{"compound": "HfTiN2", "space_group": "P4/mmm", "method": "LDA", "DOS within ~0.2 eV of EF [states/eV per atom]": 0.377, "mean magnitude of the group velocity on the Fermi surface [10⁵ m/s]": 7.873}
{"compound": "PdRuSi4(11-20) surface", "space_group": "R-3m, #166", "system": "t_film = 8.1 Å", "method": "PBE", "DOS within ~0.2 eV of EF [states/eV per atom]": 0.433}
{"compound": "ZrHf2CN2(001) surface", "space_group": "I4/mmm, #139", "system": "t_film = 6.9 Å", "method": "PBEsol", "DOS within ~0.2 eV of EF [states/eV per atom]": 0.251}
{"compound": "CuAl2-type In2Ag(101) surface", "system": "t_film = 10.8 Å", "method": "PBEsol", "remark": "doubtful", "DOS within ~0.2 eV of EF [states/eV per atom]": 0.391}
{"compound": "VTa2C3(010) surface", "space_group": "Immm, #71", "system": "t_film = 4.4 Å", "method": "r²SCAN", "DOS within ~0.2 eV of EF [states/eV per atom]": 0.405}
{"compound": "orthorhombic NiGe", "space_group": "Pnma", "method": "r²SCAN", "DOS within ~0.2 eV of EF [states/eV per atom]": 0.298}
{"compound": "CoNiAl5", "space_group": "Cm", "system": "(010) surface, 4.2 Å film", "method": "r²SCAN", "DOS within ~0.2 eV of EF [states/eV per atom]": 0.679}
{"compound": "B2 iron rhodium(110) surface", "system": "t_film = 10.6 Å", "method": "optB88-vdW", "DOS within ~0.2 eV of EF [states/eV per atom]": 0.888, "spin polarization P close to the Fermi level [%]": -67.98, "highest spin moment of any atom [Bohr magnetons]": 3.277}
{"compound": "Nb2TaCN2(001) surface", "space_group": "Immm, #71", "system": "t_film = 18.9 Å", "method": "rev-vdW-DF2", "remark": "doubtful", "DOS within ~0.2 eV of EF [states/eV per atom]": 0.436}
{"compound": "NiCoGeSi(010) surface", "space_group": "Pmc21, #26", "system": "t_film = 17.3 Å", "method": "PBE", "DOS within ~0.2 eV of EF [states/eV per atom]": 0.373}
{"compound": "Ti2ZrN3", "space_group": "I4/mmm, #139", "method": "RPBE", "DOS within ~0.2 eV of EF [states/eV per atom]": 0.398}
{"compound": "TaHfSe4", "space_group": "P2/m, #10", "method": "LDA", "DOS within ~0.2 eV of EF [states/eV per atom]": 0.355, "polycrystalline shear modulus in the Voigt-Reuss-Hill approximation [GPa]": 36.27, "E_Hill [GPa]": 87.46}
{"compound": "TiZrSi4", "space_group": "F222, #22", "method": "PBEsol", "DOS within ~0.2 eV of EF [states/eV per atom]": 0.354}
{"compound": "orthorhombic platinum monogermanide", "method": "PBEsol", "DOS within ~0.2 eV of EF [states/eV per atom]": 0.247}
{"compound": "MnP-type SnPd(100) surface", "system": "t_film = 9.1 Å", "method": "r²SCAN", "DOS within ~0.2 eV of EF [states/eV per atom]": 0.373}
{"compound": "NbTa2N3(010) surface", "space_group": "Imm2, #44", "system": "t_film = 13.5 Å", "method": "r²SCAN", "DOS within ~0.2 eV of EF [states/eV per atom]": 0.308}
{"compound": "VTaC2(110) surface", "space_group": "P4/mmm, #123", "system": "t_film = 4.4 Å", "method": "PBE", "DOS within ~0.2 eV of EF [states/eV per atom]": 0.493}
{"compound": "NbVO4(100) surface", "space_group": "I-4m2, #119", "system": "t_film = 3.9 Å", "method": "PBEsol", "DOS within ~0.2 eV of EF [states/eV per atom]": 0.470, "spin polarization P close to the Fermi level [%]": 79.40, "highest spin moment of any atom [Bohr magnetons]": 1.374}
{"compound": "rock-salt TiN", "space_group": "Fm-3m", "system": "(110) surface, 7.5 Å film", "method": "PBEsol", "DOS within ~0.2 eV of EF [states/eV per atom]": 0.502}
{"compound": "indium(III) telluride", "space_group": "R-3m, #166", "method": "PBE+D4", "DOS within ~0.2 eV of EF [states/eV per atom]": 0.273}
{"compound": "PtTe", "system": "film, in (10-10) orientation,, t ≈ 7 Å, outermost Te atoms replaced with Se", "method": "PBE", "DOS within ~0.2 eV of EF [states/eV per atom]": 0.651}
{"compound": "scandium antimonide", "system": "film, in (001) orientation,, t ≈ 12 Å, outermost Sc atoms replaced with Y", "method": "PBE", "DOS within ~0.2 eV of EF [states/eV per atom]": 0.195}
{"compound": "ZrTi4N5", "space_group": "C2/m", "system": "(100) surface, 13.1 Å film", "method": "r²SCAN", "DOS within ~0.2 eV of EF [states/eV per atom]": 0.339}
{"compound": "MoPI", "space_group": "P63mc, #186", "method": "LDA", "DOS within ~0.2 eV of EF [states/eV per atom]": 0.307}
{"compound": "NaAlGe", "space_group": "P4/nmm", "method": "r²SCAN", "DOS within ~0.2 eV of EF [states/eV per atom]": 0.092}
{"compound": "MgAuCa6(100) surface", "space_group": "C2/m, #12", "system": "t_film = 11.8 Å", "method": "PBE", "DOS within ~0.2 eV of EF [states/eV per atom]": 1.031}
{"compound": "InNi2La2(100) surface", "space_group": "P4/mbm, #127", "system": "t_film = 11.3 Å", "method": "r²SCAN", "DOS within ~0.2 eV of EF [states/eV per atom]": 0.766}
{"compound": "sederholmite (nickel selenide)", "system": "(10-10) slab, t_film = 15.8 Å", "method": "BLYP", "DOS within ~0.2 eV of EF [states/eV per atom]": 0.881}
{"compound": "platinum dibismuthide(10-10) surface", "space_group": "P31m, #157", "system": "t_film = 17.3 Å", "method": "r²SCAN+SOC", "DOS within ~0.2 eV of EF [states/eV per atom]": 0.493}
{"compound": "ZrSeTe", "space_group": "P3m1, #156", "system": "free-standing 2D crystal, N = 2 layers", "method": "r²SCAN", "DOS within ~0.2 eV of EF [states/eV per atom]": 0.187}
{"compound": "Sc2VN3", "space_group": "P-3m1", "system": "(10-10) surface, 8.0 Å film", "method": "r²SCAN+D3(BJ)", "DOS within ~0.2 eV of EF [states/eV per atom]": 0.411}
{"compound": "L12 Pt3Mn", "space_group": "Pm-3m", "method": "PBE", "DOS within ~0.2 eV of EF [states/eV per atom]": 0.818, "mean magnitude of the group velocity on the Fermi surface [10⁵ m/s]": 4.078, "spin polarization P close to the Fermi level [%]": 23.22, "highest spin moment of any atom [Bohr magnetons]": 3.811, "measured": "ordered moment = 3.6 μB (for Mn, 77 K, neutron diffraction with magnetization)"}